First-principles data

1. Rb4ZnTe5 in Ibam: r2SCAN+rVV10 V/N 42 A^3/atom
2. Pa3AsN4 in R-3m, No. 166: r2SCAN V/N 16 A^3/atom
3. Sr3PtTi2O9 in P-3c1, No. 165: r2SCAN V/N 12 A^3/atom
4. Zn25Be2S26 in Imm2, No. 44: r2SCAN V/N 19 A^3/atom
5. PbGd4Se3 in R-3m: r2SCAN+rVV10 V/N 26 A^3/atom
6. K11Zr26N39 in P-1, No. 2: r2SCAN V/N 15 A^3/atom
7. Ba6Pd5 in R-3, No. 148: r2SCAN V/N 31 A^3/atom
8. TlFe(BO3)(NO3) in R3: r2SCAN+U+rVV10 V/N 13 A^3/atom
9. CaPb2O2Br2 in C2/m: r2SCAN+rVV10 V/N 24 A^3/atom
10. SrCaBN2Cl in Pnma, No. 62: r2SCAN V/N 18 A^3/atom
11. K2CuCl3 in Pnma, No. 62: r2SCAN+rVV10 V/N 25 A^3/atom
12. Zr21Si6C6N22 in P-3m1, No. 164: PBEsol V/N 11 A^3/atom
13. ZnO in Pmmn, No. 59: r2SCAN V/N 11 A^3/atom; vs observed: ZnO (P63mc): volume 11.90 Å³/atom (293 K, diffraction)
14. BiGeSe2I in P6_3mc, No. 186: r2SCAN+D4 V/N 30 A^3/atom
15. Ni5Ga2N in Cmmm, No. 65: r2SCAN V/N 11 A^3/atom
16. Ru16Si16H in I4/mmm, no spin: r2SCAN V/N 12 A^3/atom